DFT results

compound; space group; theory; remark; average volume per atom [Å³/atom]; expt.
Ta3Co7NiAl; P3m1, no. 156; HSE06; doubtful; 13.2; -
La2MoO6; I-42m, no. 121; r2SCAN; -; 16.5; volume = 14.85 Å³/atom (diffraction)